First-principles data

We ran r²SCAN on PdAgZnGa (F-43m) and found that its volume per atom is 15 A^3/atom.
When Hf4Si2CN (P-3m1) is calculated with r²SCAN+D3(BJ)-ATM, the ΔH_f is -1.1 eV/atom.
As measured, LaCo2As2 (I4/mmm) has a saturation moment per atom of 0.2 μB (single crystal, 2 K, magnetization against field). We ran PBEsol on LaCo2As2 (I4/mmm) and found that its magnetization M is 0.3 Bohr magnetons per atom.
When Ag2ZnSiS2Te2 (C2) is calculated with PET-MAD-S 1.6 (machine-learned potential), the ΔH_f is -0.4 eV/atom.